- tetragonal HfTiMoPd intermetallic (P4mm), (1 1 0)-oriented surface, 4.6 Å film: r2SCAN+rVV10 work function 4.28 eV
- rhombohedral CdZn₂S₂Se (112̄0) (R3m), 5.9 Å film: hybrid DFT (HSE06) surface energy 0.32 J/m2
- rhombohedral Sc₄PtNi₂Au intermetallic (R3̄m), (101̄0)-oriented surface, 5.3 Å film: r2SCAN+rVV10 (remark: doubtful: it includes the strain energy of another functional's geometry) surface energy 1.66 J/m2
- trigonal Y₃PtZn₂ intermetallic (P3̄m1): hybrid DFT (HSE06) density of states within about 0.4 eV of the Fermi level 0.469 states/eV per atom
- trigonal HfTaSi₂C₄ (112̄0) (P3m1), 8.1 Å film: DFT-PBEsol work function 3.52 eV
- triclinic titanium oxide (Ti₅O₉) (P1̄), carbon substitutional on oxygen (site 8 of 9), 1 in 18: HSE12s net spin moment of the cell 2 μB, largest spin moment on one atom 0.648 μB
- tetragonal titanium niobium antimonide (TiNbSb) (P4/nmm), (1 0 0)-oriented surface, 8.8 Å film: hybrid DFT (HSE06) density of states within about 0.2 eV of the Fermi level 0.687 states/eV per atom
- NiAgCu2Al6 (P3m1), (11-20) surface, 6.2 Å film: hybrid DFT (HSE06) (remark: doubtful) density of states within about 0.2 eV of the Fermi level 0.302 states/eV per atom
- tetragonal Ni₂Cu intermetallic (I4₁/amd): HISS net magnetic moment 0.63 μB/atom
- monoclinic Cd₄Zn₂S₅Te (Cm), neutral tellurium on the cadmium site (site 3 of 4), 24-atom cell: DFT (r2SCAN) mean outward shift of the defect site's first shell of neighbours 0.124 Å, largest shift of a host atom 0.303 Å
- tetragonal Cu₃SbSe₄ (I4̄2m): PET-OMAD-S (machine-learned potential) volume 22.1 Å³/atom; vs expt.: volume 22.59 Å³/atom (diffraction)
- monoclinic potassium arsenide (KAs₂) (C2/m), (1 1 0)-oriented surface, 13.7 Å film: hybrid DFT (HSE06) surface energy 0.47 J/m2
- AgCuAl3 (I4mm), (110) surface, 11.9 Å film: rev-vdW-DF2 work function 4.57 eV
- monoclinic Nb₂Ni₇ intermetallic (C2/m), (0 0 1)-oriented surface, 17.6 Å film: r2SCAN+rVV10 density of states within about 0.2 eV of the Fermi level 0.824 states/eV per atom
- BaNiF6, (11-20) film, about 11 Å thick, with Cl for the outermost F: PBEsol+DMFT calculated band gap 0.00 eV
- orthorhombic indium gallium aluminum phosphide (InGa₂AlP₄) (Pmm2), neutral aluminum-site vacancy, 32-atom cell: DFT-PBEsol (remark: doubtful) net spin moment of the cell 0.926 μB
- tetragonal strontium beryllium phosphide (SrBe₂P₂) (I4/mmm), (1 0 0)-oriented surface, 9.1 Å film: DFT-PBEsol (remark: doubtful: the gap is so narrow that the bands may be crossed or inverted) calculated band gap 0.04 eV
- orthorhombic zirconium platinum silicide (Zr₂Pt₃Si₄) (Cmce), (1 1 0)-oriented surface, 5.1 Å film: DFT-PBEsol work function 4.60 eV
- monoclinic LaNi₆Cu₆ intermetallic (C2/m), cobalt substitutional on nickel (12-fold site), 1 in 12: AM05 (remark: doubtful) net spin moment of the cell 1.772 μB
- monoclinic Pd₄Ag intermetallic (C2/m): r2SCAN-L density of states within about 0.4 eV of the Fermi level 1.431 states/eV per atom
- tetragonal Hf₃ZrRh₂ intermetallic (P4/mmm), neutral rhodium-site vacancy, 24-atom cell: DFT-PBEsol density of states within about 0.4 eV of the Fermi level 0.874 states/eV per atom
- orthorhombic KNbO₃, cesium substitutional on potassium, 16.7% Cs: DFT-PBEsol calculated widest gap near the Fermi level 2.072 eV, calculated gap between filled and empty levels 2.072 eV
- trigonal gallium aluminum antimonide (Ga₂AlSb₃) (P31m), lead substitutional on aluminum, 1 in 6: DFT (r2SCAN) lattice constant a 7.575 Å, lattice constant c 7.174 Å, mean distance from the doped site to its 4 nearest neighbours 2.922 Å, change in volume per atom 2.304 %
- monoclinic Mg₃Ga₂GeO₈ (Cm): DSH calculated widest gap near the Fermi level 5.646 eV, calculated gap between filled and empty levels 5.646 eV